Mg2Si (space group Fm-3m) was studied in rSCAN, where its mean atomic volume equals 21.1 A^3/atom. Experiment gives it a volume of 21.34 Å³/atom (diffraction).
antiperovskite Ca₃NSb (under uniaxial strain of +1.6% in the [001] direction) was studied in RPBE, where its mean atomic volume equals 24.1 A^3/atom. In experiments on unstrained Ca3NSb (Pm-3m), the volume is 22.87 Å³/atom (diffraction).
Within DFT-PBEsol, purple plague (AuAl₂) (space group No. 225) (pressurized to 10 GPa) is found to have a mean atomic volume of 16.8 A^3/atom. Measurements on AuAl2 (Fm-3m) at ambient pressure find a volume of 18.00 Å³/atom (diffraction).
NaNCSe (space group R3m) was studied in PET-OMAD-S (machine-learned potential), where its mean atomic volume equals 21.7 A^3/atom.
Within revPBE, L12 LaSn3 (space group Pm-3m) is found to have a mean atomic volume of 29.1 A^3/atom. Measurements on it find a volume of 27.17 Å³/atom (diffraction).
zinc-blende AlAs (under uniaxial strain of +0.5% in the [001] direction) was studied in PBE+D3 (remark: doubtful), where its mean atomic volume equals 23.0 A^3/atom. In experiments on unstrained AlAs (F-43m), the volume is 22.67 Å³/atom (diffraction).
Within PET-OMat-S (machine-learned potential), WMoAgAl₅ (space group No. 123) is found to have a mean atomic volume of 15.6 A^3/atom.
BAlNP (space group No. 25) was studied in rSCAN, where its mean atomic volume equals 11.1 A^3/atom.
Nb2TiC3 (space group Immm) was studied in DFT-PBEsol, where its mean atomic volume equals 10.7 A^3/atom.
Within spline MEAM (force field), diamond cubic Si (space group Fd-3m) (at 3 GPa) is found to have a mean atomic volume of 19.4 A^3/atom. As measured, Si (Fd-3m) at ambient pressure has a volume of 20.02 Å³/atom (298 K, diffraction).
Within PET-MAD-S 1.6 (machine-learned potential), fcc Cu is found to have a mean atomic volume of 11.5 A^3/atom. Experiment gives Cu (Fm-3m) a volume of 11.49 Å³/atom (180 K, diffraction).
Within PET-OMat-S (machine-learned potential), rock-salt SrS (space group No. 225) is found to have a mean atomic volume of 27.9 A^3/atom. Experimentally, SrS (Fm-3m) has a volume of 27.26 Å³/atom (diffraction).
zincite (ZnO) was studied in PET-MAD-S 1.6+D3(BJ) (machine-learned potential), where its mean atomic volume equals 11.7 A^3/atom. When it is measured, the volume is 11.80 Å³/atom (diffraction).
Within DFT-PBE, LaAl₂Ga₂ (space group No. 164) is found to have a mean atomic volume of 23.2 A^3/atom.
HfWSi (space group No. 156) was studied in PET-MAD-S 1.6 (machine-learned potential), where its mean atomic volume equals 17.7 A^3/atom.
Within DFT-PBEsol, ScSe (space group No. 194) is found to have a mean atomic volume of 19.9 A^3/atom. Experimentally, ScSe (Fm-3m) has a volume of 20.09 Å³/atom (diffraction).